DFT results

When BaN2 (C2/c) (ε = -3.6% along [100], all other strain components zero) is calculated with r2SCAN, the mean NN distance is 1.691 Å, the min. Ba–1NN distance is 2.635 Å and the distance from barium to the furthest atom in its first coordination sphere is 3.029 Å.
We ran PBE+D3(BJ) on ZrTiSe4 (P2/m) (+3% biaxial strain in the (100) plane) and found that its E(ε) − E(0) is 14.78 meV per atom and its ⟨σ∥⟩ (tension positive) is 3.495 GPa.
We ran PBEsol on alpha-quartz SiO2 (P3_121) (20 GPa) and found that its V/N is 9.6 Å3/atom. In experiments on SiO2 (P3121) at ambient pressure, the volume is 12.58 Å³/atom (diffraction).
We ran PBEsol on Mg3ZrHf2O9 (P4/mmm) (remark: without LO-TO splitting) and found that its top zone-centre optical mode is 858 cm-1.